Computed values

Formula, Symmetry, Functional, Bulk modulus B [GPa], measured
YAu3, Cmcm, r2SCAN meta-GGA, 115, -
Fe₂GaB₂, "Pmmn, #59", r2SCAN meta-GGA, 185, -
DyCu₄Ag, "F4̄3m, #216", r2SCAN meta-GGA, 122, -
magnesium ferrite, "C222₁, #20", r2SCAN meta-GGA, 183, "MgFe2O4 (alloy, Fd-3m): bulk modulus = 176.3 GPa (ultrasonics at 300 MPa)"
WZnB, Cmcm, r2SCAN meta-GGA, 201, -
Be₂Ge₂As₃P, "C2, #5", r2SCAN meta-GGA, 80, -
Be₃SiPS₂Br₃, "I2₁2₁2₁, #24", r²SCAN+rVV10, 47, -
La₆(NH₂)₂As₅, "C2/m, #12", r²SCAN+D4, 39, -